Calculated properties

Q: What does PBE+D3(BJ) give for Lu2O2S in P-3m1?
A: The computed direct gap E_g,dir is 3.327 eV.
In experiments on it, the optical gap is 4.48 eV (at an unstated temperature, by diffuse reflectance, on a powder).